orthorhombic In6PSb5 [C222, orthorhombic] (P = 1.5 GPa) was studied in GGA-PBEsol (remark: without LO-TO splitting), where its top zone-centre optical mode equals 298 1/cm. LiCa2NSe [P4/mmm] was studied in PET-MAD-S 1.6+D3(BJ) (machine-learned potential) (remark: without LO-TO splitting), where its top zone-centre optical mode equals 593 1/cm. Within GGA-PBEsol, rock-salt BaTe [Fm-3m] (+0.75% biaxial strain in the (001) plane) (remark: without LO-TO splitting) is found to have a top zone-centre optical mode of 98 1/cm. tetragonal Ca2Li2SeTeF2 [P4mm, tetragonal] was studied in HISS (remark: without LO-TO splitting), where its top zone-centre optical mode equals 442 1/cm. tetragonal HfAu2Cu [P4/mmm, tetragonal] was studied in r²SCAN (remark: without LO-TO splitting), where its top zone-centre optical mode equals 160 1/cm. monoclinic CsRbAu2Te2Se4 [C2, monoclinic] (+0.5% axial strain in the [100] direction) was studied in GGA-PBEsol (remark: without LO-TO splitting), where its top zone-centre optical mode equals 230 1/cm. hexagonal La3RhAl3Sn2 [P-62m, hexagonal] was studied in GGA-PBEsol (remark: without LO-TO splitting), where its top zone-centre optical mode equals 302 1/cm. trigonal Zr3VP4 [P3m1, trigonal] was studied in HSE06 (remark: without LO-TO splitting), where its top zone-centre optical mode equals 408 1/cm. Within GGA-PBEsol, cubic ScHfMo4 [F-43m, cubic] (P = 10 GPa) (remark: without LO-TO splitting) is found to have a top zone-centre optical mode of 366 1/cm. Within r²SCAN, Sn2PbSi [P-6m2] (-1% uniaxial strain along [0001]) (remark: without LO-TO splitting) is found to have a top zone-centre optical mode of 413 1/cm. Within PET-OMAD-S (machine-learned potential), rhombohedral In2Al3AsP4 [R3m, rhombohedral] (remark: without LO-TO splitting) is found to have a top zone-centre optical mode of 450 1/cm. orthorhombic SrCaZnAs2 [Cmc2_1, orthorhombic] ((100) biaxial strain, ε = +1.6%) was studied in PET-OMAD-S (machine-learned potential) (remark: without LO-TO splitting), where its top zone-centre optical mode equals 248 1/cm. Within r²SCAN, trigonal InGaAl4P6 [P3m1, trigonal] ((0001) biaxial strain, ε = -1%) (remark: without LO-TO splitting) is found to have a top zone-centre optical mode of 484 1/cm. tetragonal KSr2Ca3 [P4/mmm, tetragonal] was studied in PET-MAD-S 1.6 (machine-learned potential) (remark: without LO-TO splitting), where its top zone-centre optical mode equals 137 1/cm. monoclinic AlIn3SbAs3 [Pm, monoclinic] was studied in PET-OMat-S (machine-learned potential) (remark: without LO-TO splitting), where its top zone-centre optical mode equals 307 1/cm. gamma′-Co4N ((111) biaxial strain, ε = -1.5%) was studied in r²SCAN (remark: without LO-TO splitting), where its top zone-centre optical mode equals 692 1/cm. Experimentally, unstrained La2O3 (P-3m1) has a highest zone-centre phonon of 408 cm⁻¹ (single crystal, Raman spectroscopy). Within r²SCAN, A-La2O3 (+3% strain along the [11-20] axis, no transverse cell relaxation) (remark: without LO-TO splitting) is found to have a top zone-centre optical mode of 432 1/cm. L12 FePt3 [Pm-3m, cubic] was studied in MEAM (force field) (remark: not the ground state; without LO-TO splitting), where its top zone-centre optical mode equals 214 1/cm. HfSn3SSe7 [P3m1] was studied in r2SCAN+D3(BJ) (remark: without LO-TO splitting), where its top zone-centre optical mode equals 319 1/cm. In the lab, CuGaSe2 (I-42d) shows a highest zone-centre phonon of 257 cm⁻¹ (polarised infrared reflectivity). Within GGA-PBEsol, CuAu-type CuGaSe2 (remark: without LO-TO splitting) is found to have a top zone-centre optical mode of 256 1/cm. Within r²SCAN, orthorhombic CaPd2 [Imma, orthorhombic] (remark: without LO-TO splitting) is found to have a top zone-centre optical mode of 211 1/cm. rhombohedral CaTlSeI [R3m, rhombohedral] was studied in LDA (remark: without LO-TO splitting), where its top zone-centre optical mode equals 215 1/cm. Within r²SCAN, orthorhombic Fr3CsPt2H4 [Amm2, orthorhombic] ((100) biaxial strain, ε = -1.5%) (remark: without LO-TO splitting) is found to have a top zone-centre optical mode of 2005 1/cm. ZnHgS2 [Pmn21] (+1.5% biaxial strain in the (001) plane, other dimensions held) was studied in r²SCAN (remark: without LO-TO splitting), where its top zone-centre optical mode equals 313 1/cm. Within GGA-PBEsol, rhombohedral Na2LiAg3C6 [R32, rhombohedral] (remark: without LO-TO splitting) is found to have a top zone-centre optical mode of 1977 1/cm. BaScLiSSe2 [Cmcm] (+2% biaxial strain in the (100) plane, other dimensions held) was studied in GGA-PBEsol (remark: without LO-TO splitting), where its top zone-centre optical mode equals 433 1/cm. Within PET-OMat-S (machine-learned potential), Fe2Si [P-3m1] (remark: without LO-TO splitting) is found to have a top zone-centre optical mode of 364 1/cm. Within PET-OMAD-S (machine-learned potential), In4PAs3 [I-42m] (remark: without LO-TO splitting) is found to have a top zone-centre optical mode of 304 1/cm. Within HSE06, tetragonal Ag8Al [I4/mmm, tetragonal] (remark: without LO-TO splitting) is found to have a top zone-centre optical mode of 183 1/cm. Within CHGNet 0.3.0 (machine-learned potential), rhombohedral Pb3SnSe4 [R-3m, rhombohedral] ((0001) biaxial strain, ε = -3%) (remark: without LO-TO splitting) is found to have a top zone-centre optical mode of 111 1/cm. Within GGA-PBEsol, trigonal BaMoBiO6 [P312, trigonal] (in the BaMoSbO6 lattice) (remark: without LO-TO splitting) is found to have a top zone-centre optical mode of 715 1/cm. tetragonal Cs2HfBr5I [I4mm, tetragonal] (+2% axial strain in the [110] direction) was studied in r²SCAN (remark: without LO-TO splitting), where its top zone-centre optical mode equals 196 1/cm.